Calculated properties

According to r2SCAN+rVV10, rhombohedral La₃Ba₅Te₈ in #166 has a magnetic moment of 0.00 μB per atom.
At the phonons at Γ and the response to a field (r2SCAN) level, wurtzite CdS in #186 shows a static permittivity, as AMSET was given it of 8.9 and a polar phonon's effective energy of 36 meV.
According to r²SCAN, half-Heusler LiZnAs in F-43m has a magnetic moment of 0.00 μB per atom.
According to r2SCAN+U, orthorhombic MnNiCuO₄ in #74 (remark: without LO-TO splitting) has a highest zone-center phonon of 670 cm⁻¹.
At the r²SCAN level, monoclinic Zr₄C₂O in #12 shows a bulk modulus of 175 GPa.
At the GGA-PBEsol level, tetragonal Ru₃Hf₂Y in #123 shows a magnetic moment of 0.00 μB per atom.
At the the Boltzmann equation for a metal (r2SCAN, scaled by Ziman's formula, with PBEsol's spin-orbit correction) level, hexagonal Hf₅Sc in #189 shows a phonon-limited resistivity at 77 K by Ziman's formula of 7.29 μΩ cm.
At the HSE level, monoclinic IrMgCa₂O₆ in #14 shows a theoretical least direct gap of 1.84 eV and a theoretical band gap with spin-orbit coupling of 1.56 eV.
According to r2SCAN+rVV10, trigonal Ge₂Sb₂Te₅ has a bulk modulus of 33 GPa. Experiment gives it a bulk modulus of 44 GPa (trigonal, 298 K, Birch-Murnaghan fit, K' fixed at 4, high-pressure X-ray diffraction).
At the r²SCAN level, CsAlF4 in P-62m shows a lattice thermal conductivity along a at 300 K by the Boltzmann equation in r2SCAN of 0.60 W/(m K), a lattice thermal conductivity along b at 300 K by the Boltzmann equation in r2SCAN of 0.60 W/(m K), a lattice thermal conductivity along c at 300 K by the Boltzmann equation in r2SCAN of 4.21 W/(m K), a free path beyond which half of the heat is carried at 300 K by the Boltzmann equation in r2SCAN of 3.1 nm, a mean lattice thermal conductivity with one isotope of each element at 300 K by the Boltzmann equation in r2SCAN of 1.80 W/(m K) and a share of the heat-carrying phonons' scattering that is by four-phonon collisions at 300 K by the Boltzmann equation in r2SCAN of 12.0 %.
According to r2SCAN+rVV10, rhombohedral Cd₂TeSe in #160 has a bulk modulus of 47 GPa.
At the Boltzmann equation in the hybrid HSE06+D3 level, trigonal In₂Mg₂S₅ in #164 shows a ratio of the lattice thermal conductivity in HSE06 at 300 K in the best direction to that in the worst of 5.01, a share of the lattice thermal conductivity that is tunnelling between modes at 300 K by the Boltzmann equation in HSE06 of 2.70 %, a mean width of the phonons, as a share of their frequency, in HSE06 at 300 K of 2.1 %, a lattice thermal conductivity in HSE06 at 300 K in the worst direction of 1.85 W/(m K) and a mean lattice thermal conductivity at 300 K by the Boltzmann equation in HSE06 of 6.79 W/(m K).
At the r²SCAN level, tetragonal WBaO₄ (remark: without LO-TO splitting) shows a highest zone-center phonon of 938 cm⁻¹. When it is measured, the highest zone-centre phonon is 926 cm⁻¹ (scheelite, single crystal, 300 K, Raman scattering).
According to r²SCAN, trigonal In₂Nb₃TaC₂ in #156 has a width of the hyperbolic range of photon energy of 0.00 eV, a chroma C* of 5, a lightness L* of 74, a redness a* of 2, a yellowness b* of -4 and a least plasma energy over polarisations of 3.10 eV.
At the r²SCAN level, hexagonal Ni₂Co₃Y in #191 shows a volume of 13.6 Å³ per atom.
At the ensemble Monte Carlo (on r2SCAN's valleys corrected by HSE06) level, tetragonal Ba₅Sb₂O₂ in #123 shows a maximum drift velocity of electrons of 1.26 10⁷ cm/s, a field at which electrons reach 90% of their maximum velocity of 65 kV/cm and an electron mobility along the field by Monte Carlo of 230 cm²/(V s).
At the strained cells' stresses (r2SCAN) level, rhombohedral Ga₂SrN₂ in #166 shows a longitudinal modulus, as AMSET was given it of 237 GPa.
At the HSE06 with spin-orbit coupling where it matters, at 300 K level, rhombohedral RhAgS₂ in #160 shows a density-of-states mass of the holes in HSE06 of 2.39 mₑ.
At the r2SCAN+rVV10 level, triclinic SbSiSe in #2 shows a formation energy of -0.14 eV per atom.
According to HSE, tetragonal Ta₂CoO₆ in #136 (remark: without scattering by spins) has a lattice thermal conductivity along a at 300 K by the Boltzmann equation in HSE06 of 6.61 W/(m K), a lattice thermal conductivity along b at 300 K by the Boltzmann equation in HSE06 of 6.61 W/(m K), a lattice thermal conductivity along c at 300 K by the Boltzmann equation in HSE06 of 5.90 W/(m K), a mean lattice thermal conductivity with one isotope of each element at 300 K by the Boltzmann equation in HSE06 of 6.37 W/(m K) and a lattice thermal conductivity in its best direction at 300 K by the Boltzmann equation in HSE06 of 6.61 W/(m K).
According to Boltzmann equation in r2SCAN, with Te's mass set to 32, monoclinic ZrCu₂Te₂Se in #12 (temperature: 300, mass of: Te, mass: 32.0) has a share of the lattice thermal conductivity that is tunnelling between modes at 300 K by the Boltzmann equation in r2SCAN, with one element's mass changed of 2.99 %, a share of the heat-carrying phonons' scattering that is by four-phonon collisions at 300 K by the Boltzmann equation in r2SCAN, with one element's mass changed of 10.4 %, a free path beyond which half of the heat is carried at 300 K by the Boltzmann equation in r2SCAN, with one element's mass changed of 57.6 nm, a lattice thermal conductivity along a at 300 K by the Boltzmann equation in r2SCAN, with one element's mass changed of 2.51 W/(m K), a lattice thermal conductivity along b at 300 K by the Boltzmann equation in r2SCAN, with one element's mass changed of 4.99 W/(m K) and a lattice thermal conductivity along c at 300 K by the Boltzmann equation in r2SCAN, with one element's mass changed of 1.78 W/(m K).
According to r²SCAN, rhombohedral Sn₂Te₅ in #166 has a density of 6.47 g/cm³, an energy above competing phases of 50 meV/atom, a cohesive energy of 2.66 eV/atom and a states at Fermi level of 0.17 per eV per atom.
According to r²SCAN, hexagonal Sc₂GeN in #194 has a volume of 15.3 Å³ per atom.
According to HSE, chalcopyrite CuBSe₂ (temperature: 300) has a lattice thermal conductivity in its best direction at 300 K by the Boltzmann equation in HSE06 of 6.98 W/(m K), a mean lattice thermal conductivity with one isotope of each element at 300 K by the Boltzmann equation in HSE06 of 6.73 W/(m K), a share of the heat-carrying phonons' scattering that is by four-phonon collisions at 300 K by the Boltzmann equation in HSE06 of 7.0 %, a free path beyond which half of the heat is carried at 300 K by the Boltzmann equation in HSE06 of 101.3 nm, a lattice thermal conductivity along a at 300 K by the Boltzmann equation in HSE06 of 6.19 W/(m K) and a lattice thermal conductivity along b at 300 K by the Boltzmann equation in HSE06 of 6.19 W/(m K).
At the r2SCAN, for the best-conducting or the mean polarisation level, tetragonal Al₅Zn in #123 shows an energy of the lowest plasmon for the best-conducting or the mean polarisation of 15.60 eV.
At the r2SCAN+rVV10 level, Sc3Sb2S in P-3m1 shows a bulk modulus of 81 GPa.
According to r²SCAN, the triclinic Ti₅La₄Te₃O₂₄ (101̄) surface in #1 (remark: may be polar) has a surface energy of 0.82 J/m².
According to r²SCAN, monoclinic Zn₉Ni₃Sc in #12 has a resistivity at 300 K of a square wire 8 nm wide in r2SCAN, with any correction for spin-orbit coupling of 33.6 μΩ cm, a Drude lifetime of the electrons at 300 K in r2SCAN, with any correction for spin-orbit coupling of 13.9 fs, a phonon-limited resistivity at 77 K by Ziman's formula in r2SCAN, with any correction for spin-orbit coupling of 3.40 μΩ cm, a plasma energy in r2SCAN, with any correction for spin-orbit coupling of 4.18 eV, a rise of the phonon-limited resistivity with temperature at 300 K in r2SCAN, with any correction for spin-orbit coupling of 0.357 % per K and a ratio of the highest to the lowest resistivity by direction in r2SCAN, with any correction for spin-orbit coupling of 1.55.
According to r2SCAN+U, cubic In₂CaO₄ in #227 has a density of 5.55 g/cm³ and an energy above competing phases of 16 meV/atom.
According to r2SCAN+rVV10, orthorhombic CdMg₃Se₄ in #31 has a formation energy of -1.27 eV per atom.
At the r²SCAN level, monoclinic Ga₂Au₃Y in #12 shows a shear modulus of 32 GPa and a Young's modulus of 88 GPa.
At the G₀W₀@r2SCAN level, TaRh4Ga3 in I4/mmm (start: r²SCAN) shows a lifetime of electrons at 2 eV by G0W0 of 6.3 fs, an inelastic mean free path of electrons at 2 eV by G0W0 of 2.2 nm, a lifetime of holes at 2 eV by G0W0 of 6.5 fs, an inelastic mean free path of holes at 2 eV by G0W0 of 1.7 nm and an inelastic mean free path of electrons at 5 eV by G0W0 of 1.5 nm.